HfTi2N2 (#71) was studied in r2SCAN meta-GGA, where its lowest ω_opt(Γ) (< 0 if imaginary) equals 153.0 cm-1.
CuPt-type GaAs0.5Sb0.5 (biaxially strained by +1.5% in the (0001) plane) was studied in r2SCAN meta-GGA, where its volume per atom equals 26.4 A^3/atom.
Sc4Pt3 (R-3m) was studied in r2SCAN meta-GGA, where its phonon resistivity ρph perpendicular to c at T = 300 K equals 28.11 micro-ohm cm, its 300 K lattice-scattering resistivity along c equals 30.51 micro-ohm cm, its dimensionless electron–phonon coupling λel-ph equals 0.231 and its electron mean free path at 300 K equals 8.949 nm.
BeZnSe2 (#115) was studied in r2SCAN meta-GGA, where its volume per atom equals 19.9 A^3/atom.
Within revTPSS, Sr2BeP2 (#36) is found to have a D(E) averaged from about 0.2 eV below to about 0.2 eV above EF of 0.079 states/eV per atom.
Within PET-OMAD-S (machine-learned potential), CaCu4As2 (R-3m) (+6.75% shear strain between [0001] and [1-100]) is found to have a lowest ω_opt(Γ) (< 0 if imaginary) of 59.73 cm-1.
Within DFT-LDA, magnesium monoxide (ε_[001] = -1%, uniaxial) is found to have a volume per atom of 9.0 A^3/atom. When unstrained MgO (Fm-3m) is measured, the volume is 9.34 Å³/atom (296 K, diffraction).
Within r2SCAN meta-GGA, ZnSiS3 (#148) is found to have a conduction-band effective mass of 0.52 m_e.
hcp nickel (+4.5% [1-100]/[11-20] shear strain) was studied in GGA-PBEsol, where its D(E) averaged from about 0.2 eV below to about 0.2 eV above EF equals 1.981 states/eV per atom, its average Fermi velocity equals 1.990 10⁵ m/s, its spin polarization near the Fermi level equals -82.79 %, its largest single-site spin moment (m_max) equals 0.673 μB, its strain-induced change in total energy equals 7.041 meV atom⁻¹ and its shear stress τ equals 4.678 GPa. Experimentally, unstrained Ni (fcc, Fm-3m) has an ordered moment of 0.6 μB (for Ni, 0 K, neutron diffraction).
CdInPS (#160) (ε_[0001] = +2.4%, uniaxial) was studied in HSE06 hybrid DFT, where its calculated energy band gap equals 1.42 eV.
Within r2SCAN meta-GGA, YIn3Sc4Te4 (#107) is found to have a calculated energy band gap of 0.00 eV.
Within PBEsol+D3(BJ), SiGeS2Se2 (#1) is found to have a calculated energy band gap of 1.90 eV.
Ba3Sr3P3ICl2 (#8) was studied in r2SCAN meta-GGA, where its enthalpy of formation equals -1.87 eV/atom.
Within SevenNet-l3i5 (machine-learned potential), Sc4Cu3 (R-3m) is found to have an elastic stiffness constant C44 of 34.15 GPa, a ν (Hill average) of 0.357, a polycrystalline longitudinal elastic wave velocity vl of 5.160 km/s, a transverse wave speed cT in a polycrystalline solid of 2.431 km/s and a Debye temperature derived from elastic moduli of 303.7 K.
Within TASK, AgRhSnS4 (#74) is found to have a hole effective mass (harmonic mean over directions) of 0.780 m_e.
YZnAsO (#166) was studied in r2SCAN meta-GGA, where its hole effective mass (harmonic mean over directions) equals 0.311 m_e.